DFT results

We ran r2SCAN meta-GGA on the (010) surface plane of Ge$_{2}$Sb$_{2}$Te$_{5}$ (GST) (Cm, no. 8) (9.0 Å film) (remark: doubtful: the cell's symmetry or starting geometry may have kept it from a lower structure) and found that its work function φ is 4.8 eV. In the lab, Ge2Sb2Te5 (metastable rock salt, Fm-3m) shows a work function of 5.1 eV (film, (111) face, laser photoemission). When the $\mathrm{V_{S}}$ (q = 0) defect (site 3 of 4) in Mo$_{3}$WS$_{4}$Se$_{4}$ (Cm, no. 8) (24-atom cell, from the pure elements) is calculated with PET-MAD-S 1.6+D3(BJ) (machine-learned potential), the ΔE$_{f}$ is 3.4 eV.